DFT results

| Formula | Symmetry | Case | experiment | Functional | Result |
|---|---|---|---|---|---|
| CaNi8Si3 | C2/c | - | - | DFT (PBE) | computed gap between occupied and unoccupied bands at the sampled k-points (may overestimate the band gap, reported as 0 below 0.1 eV) 0.00 eV |
| SiO2 | I41/amd | -0.8% [100] uniaxial strain | unstrained SiO2 (P3221): volume 12.57 Å³/atom (diffraction) | DFT (PBE) | average volume per atom 8.8 A^3/atom |
| ScAlN2 | P3m1 | - | - | DFT (PBEsol) | static εr 11.7 |
| Fe3Pb2 | R-3m | - | - | EAM (force field) | K0 83 GPa |